Computed values

Calculations on In₄Al₂N₅Sb (P3m1, No. 156) with optB88-vdW (remark: doubtful) yield a near-Fermi-level density of states (DOS, window half-width ≈ 0.4 eV) of 0.136 states/eV per atom.
Calculations on Hf₂GaO (Cm, No. 8) with HISS yield a theoretical band gap E_g of 0.00 eV.
Calculations on Sn₂GeS₃Se₃ (P3m1, No. 156) with rVV10 yield a lowest ω_opt(Γ) (< 0 if imaginary) of 20.02 cm-1.
With DFT (PBEsol), we obtain for Sr₄BeCdP₂As₂ (Pm, No. 6) a ΔE_f of -0.84 eV atom⁻¹.
Calculations on InTe (R3m, No. 160) ((0001) plane strained biaxially by -4.5%, remaining dimensions unchanged) with rev-vdW-DF2 yield a lowest ω_opt(Γ) (< 0 if imaginary) of 32.85 cm-1.
With TASK, we obtain for CsRbKBi (F4̄3m, No. 216) a theoretical band gap E_g of 2.37 eV.
Calculations on HfFeIrZn (F-43m) with DFT-LDA yield a Debye temperature derived from elastic moduli of 314.0 K.
Calculations on CdHg₂ZnS₄ (I4̄2m, No. 121) with r2SCAN+rVV10+SOC yield a ΔE_f of -0.60 eV atom⁻¹.
With PET-MAD-S 1.6 (machine-learned potential), we obtain for Ti₄BN₃ (Pm3̄m, No. 221) (remark: without LO-TO splitting) a highest Γ-point phonon frequency of 674 cm-1.
Calculations on TiCuAl (P6₃/mmc, No. 194) with DFT (PBEsol) yield a near-Fermi-level density of states (DOS, window half-width ≈ 0.2 eV) of 0.940 states/eV per atom, a Voigt–Reuss–Hill shear modulus of 71.85 GPa, a Hill Young's modulus E_H of 182.4 GPa, an elastic constant C11 of 250.8 GPa, an elastic constant C12 of 85.14 GPa and an elastic constant C13 of 89.83 GPa.
Calculations on wurtzite ZnS (+0.75% [11̄00] uniaxial strain) with Stillinger-Weber (force field) yield an atomic volume of 19.8 Å^3/atom. As measured, unstrained ZnS (P63mc) has a volume of 19.81 Å³/atom (diffraction).
Calculations on ScRhNiCd (F4̄3m, No. 216) with DFT (PBEsol) yield an atomic volume of 15.3 Å^3/atom.